Simulation summary

| Formula | Space group | Case | expt. | Theory | Volume per atom [Å³/atom] |
|---|---|---|---|---|---|
| Pt<sub>4</sub>Pd | C2/m | -0.5% uniaxial strain along [010] | - | PBEsol | 15 |
| Sr3N2 | C2/m | - | - | r2SCAN | 21 |
| In2HfSiO7 | Cm | +1.6% uniaxial strain along [001] | - | HSE06 | 14 |
| HfZrAg8 | C2/m | - | - | PET-MAD-S 1.6 (machine-learned potential) | 18 |
| rubidium lithium molybdate | P31c | -0.5% biaxial strain in the (0001) plane | - | HSE06 | 18 |
| Ga<sub>2</sub>Cu<sub>2</sub>Dy | I4/mmm | - | - | PET-OMat-S (machine-learned potential) | 17 |
| kyanite (Al2SiO5) | P-1 | +1.5% uniaxial strain along [010] | unstrained Al2SiO5 (P-1): volume 9.17 Å³/atom (diffraction) | r2SCAN | 9 |
| In<sub>8</sub>Al<sub>2</sub>As<sub>8</sub>BiSb | Pm | - | - | r2SCAN | 29 |